DFT results

1. TlLi₃ in Fm3̄m, #225, at p = 1.5 GPa: r²SCAN near-Fermi-level density of states (DOS, window half-width ≈ 0.2 eV) 0.351 states/eV per atom, mean Fermi speed 9.314 10⁵ m/s
2. AlSr₃O in Pm3̄m, #221, lattice parameters set to Sr₃InO values: r²SCAN near-Fermi-level density of states (DOS, window half-width ≈ 0.2 eV) 0.879 states/eV per atom
3. W₂S in P4/nmm, #129, lattice parameters set to Nb₂S values: optB88-vdW near-Fermi-level density of states (DOS, window half-width ≈ 0.2 eV) 0.903 states/eV per atom
4. AlNb in P2₁/m, #11: GGA-PBEsol near-Fermi-level density of states (DOS, window half-width ≈ 0.2 eV) 0.574 states/eV per atom, mean Fermi speed 3.929 10⁵ m/s, shear modulus (VRH average) 63.08 GPa, aggregate Young's modulus Y (VRH) 166.2 GPa, Voigt-Reuss-Hill Poisson ratio ν_VRH 0.317, polycrystalline longitudinal sound velocity 6.238 km/s
5. BeAuAs in P6₃mc, #186: GGA-PBEsol near-Fermi-level density of states (DOS, window half-width ≈ 0.2 eV) 0.083 states/eV per atom
6. L12 Pt₃Zr in Pm3̄m, #221: HSE near-Fermi-level density of states (DOS, window half-width ≈ 0.2 eV) 0.087 states/eV per atom
7. C15b SnCu₄Mg, (001) biaxial strain, ε = +2%: LDA near-Fermi-level density of states (DOS, window half-width ≈ 0.2 eV) 0.151 states/eV per atom, E_strained − E_unstrained 6.625 meV/atom, average in-plane stress (tensile positive) 3.859 GPa
8. PtO₂F in C222₁, #20: TM near-Fermi-level density of states (DOS, window half-width ≈ 0.2 eV) 0.727 states/eV per atom
9. YCuSn in P63mc, on the lattice of YAuSn: HSE near-Fermi-level density of states (DOS, window half-width ≈ 0.2 eV) 0.111 states/eV per atom
10. Cu₄RhNb in F4̄3m, #216, at p = 3 GPa: LDA near-Fermi-level density of states (DOS, window half-width ≈ 0.2 eV) 0.308 states/eV per atom
11. B2 CuPd: HSE near-Fermi-level density of states (DOS, window half-width ≈ 0.2 eV) 0.216 states/eV per atom, mean Fermi speed 9.082 10⁵ m/s
12. TaNb6In in Pm-3: GGA-PBEsol near-Fermi-level density of states (DOS, window half-width ≈ 0.2 eV) 0.927 states/eV per atom, shear modulus (VRH average) 70.20 GPa, aggregate Young's modulus Y (VRH) 186.3 GPa, elastic tensor component C11 284.1 GPa, elastic tensor component C12 126.7 GPa, elastic tensor component C44 65.03 GPa
13. BaAgAl6 in P4/mmm: r²SCAN near-Fermi-level density of states (DOS, window half-width ≈ 0.2 eV) 0.274 states/eV per atom
14. HfTaZrSi6 in P2: vdW-DF-cx near-Fermi-level density of states (DOS, window half-width ≈ 0.2 eV) 0.273 states/eV per atom
15. Al₄LaY in F4̄3m, #216: SOGGA near-Fermi-level density of states (DOS, window half-width ≈ 0.2 eV) 0.703 states/eV per atom
16. fct PtCo, under uniaxial strain of +2% in the [001] direction: r²SCAN near-Fermi-level density of states (DOS, window half-width ≈ 0.2 eV) 0.731 states/eV per atom, mean Fermi speed 4.771 10⁵ m/s, electron spin polarization in an energy window around EF -58.56 %, max. atomic spin moment ms 2.172 μ_B, E_strained − E_unstrained 3.547 meV/atom, uniaxial tensile stress (negative in compression) 4.211 GPa [experiment: PtCo (P4/mmm): ordered moment = 1.7 μB (for Co, on a powder)]